Simulation summary

## pyrite-type GeN2 (Pa-3)
optB88-vdW results
theoretical widest gap near the Fermi level: 2.484 eV
theoretical gap between filled and empty levels: 2.484 eV

## CdGe2Na2S6 (Cc), Au substituting for Cd, 1 in 4
DFT-HSE06 results
theoretical widest gap near the Fermi level: 1.915 eV
theoretical gap between filled and empty levels: 0.996 eV
net spin moment of the cell: 1 μB
largest spin moment on one atom: 0.293 μB

## NaLiSn2Br6 (R3), Al substituting for Sn (site 1 of 2), 1 in 6
DFT-HSE06 results
theoretical widest gap near the Fermi level: 1.868 eV
theoretical gap between filled and empty levels: 1.868 eV
net spin moment of the cell: 1 μB
largest spin moment on one atom: 0.349 μB

## Rb2PbSnF6 (R3), S substituting for F (next to 1 Sn), 1 in 24
DFT-HSE06 results
remark: doubtful: a missing or small moment may come from starting with too little spin, or none
theoretical widest gap near the Fermi level: 1.931 eV
theoretical gap between filled and empty levels: 0.000 eV

## CsC (Pnma), B substituting for C (6-fold site), 1 in 16
r²SCANh results
remark: doubtful: the cell isn't fully relaxed
theoretical widest gap near the Fermi level: 2.055 eV
theoretical gap between filled and empty levels: 2.055 eV
net spin moment of the cell: 1 μB
largest spin moment on one atom: 0.171 μB

## Cu2LaO2Te2Y (P4mm), neutral O-site vacancy, 32-atom cell
DFT-HSE06 results
theoretical widest gap near the Fermi level: 1.062 eV
theoretical gap between filled and empty levels: 1.062 eV

## CaRb2S4Zn2 (C2/m)
DFT (LDA) results
theoretical widest gap near the Fermi level: 2.054 eV
theoretical gap between filled and empty levels: 2.054 eV

## alpha-cristobalite BeF2 (P41212), Cl substituting for F, 1 in 16
evGW0@r²SCAN results
theoretical widest gap near the Fermi level: 11.06 eV
theoretical gap between filled and empty levels: 11.06 eV

## KNaTl2O2 (Cm), Pb substituting for Tl (site 1 of 2), 1 in 12
DFT-HSE06 results
theoretical widest gap near the Fermi level: 1.586 eV
theoretical gap between filled and empty levels: 0.000 eV

## CdPbS2 (P1)
DFT-HSE06 results
theoretical widest gap near the Fermi level: 1.660 eV
theoretical gap between filled and empty levels: 1.660 eV

## Cs3F6Rh (R-3), Rb substituting for Cs (site 1 of 2), 1 in 9
M05-2X results
theoretical widest gap near the Fermi level: 9.045 eV
theoretical gap between filled and empty levels: 9.045 eV

## Au2BaGeTe4 (I222), Si substituting for Ge, 1 in 4
DFT-HSE06 results
theoretical widest gap near the Fermi level: 0.483 eV
theoretical gap between filled and empty levels: 0.483 eV

## clinopyroxene GeMgO3
DD-r²SCANH results
theoretical widest gap near the Fermi level: 6.456 eV
theoretical gap between filled and empty levels: 6.456 eV
experimental value: GeMgO3 (Pbca): optical gap 5.68 eV (polycrystal, 295 K, diffuse reflectance)

## BrCl (Cmcm)
HSE06+D3(BJ) results
theoretical widest gap near the Fermi level: 3.036 eV
theoretical gap between filled and empty levels: 3.036 eV

## NbO10Ta2V (Amm2)
DFT-PBEsol results
theoretical widest gap near the Fermi level: 1.945 eV
theoretical gap between filled and empty levels: 1.945 eV

## CrMoO7V (P-1), Ti substituting for Cr, 1 in 4
DFT-HSE06 results
theoretical widest gap near the Fermi level: 1.994 eV
theoretical gap between filled and empty levels: 1.994 eV
net spin moment of the cell: 10 μB
largest spin moment on one atom: 2.561 μB